C32H34 (P-1): calculated and measured properties

Volume
- calculated, r2SCAN+rVV10: 8.25 Å³/atom
- measured: 8.86 Å³/atom (293 K, diffraction)